Calculated properties

Cd4PbS5 in C2/m, (010) surface plane, 3.9-Å-thick slab / PBE0@PBE / computed E_g (direct) 3.468 eV
alpha-hafnium nitride bromide, neutral antisite nitrogen on the bromine sublattice (N_Br), 24-atom simulation cell / optB88-vdW / net magnetic moment of the simulation cell (spin only) 2 Bohr magnetons / highest spin magnetic moment among all atomic sites 1.452 Bohr magnetons
AlCu6Ga2In3O12 in P-31m / BLYP / ΔH_f -1.3 eV/atom
CdI2-type iron(II) bromide / LDA / DOS within ~0.4 eV of E_F 0.944 states/eV per atom / electron spin polarization in an energy window around E_F -97.96 % / highest spin magnetic moment among all atomic sites 3.339 Bohr magnetons [expt.: ordered moment 4.4 μB (hexagonal, for Fe, neutron diffraction)]
zinc-blende InP in F-43m / GFN1-xTB (tight binding) / bulk modulus K 68 GPa [expt.: bulk modulus 71 GPa (from measured elastic constants)]
tungsten phosphide in P-6m2, substitutional sulfur impurity at the phosphorus site (S_P), 25% S substitution / PW91 / DOS within ~0.4 eV of E_F 0.392 states/eV per atom
TiTaWN3 in P3m1, neutral W-on-Ti antisite, 24-atom cell, from the pure elements / LAK (remark: doubtful: it includes the strain energy of another functional's geometry) / energy of formation 2.8 eV
GeSi7 in R3, Sb substituting for Ge, 1 in 4 / r2SCAN / DOS within ~0.4 eV of E_F 0.152 states/eV per atom